First-principles data

CrSi in P63/mmc, spins alternating (11-20) planes / DFT (PBE) / volume 16.8 Å³/atom; vs experiment: CrSi (P213): volume 12.33 Å³/atom (diffraction)
ZnCdSe2 in R3m, +3% biaxial strain parallel to (0001) / DFT (PBEsol) / calculated band gap 0.60 eV; vs experiment: unstrained ZnCdSe2 (alloy, F-43m): band gap 2.1 eV (experimental value quoted from Adachi's 2009 compilation)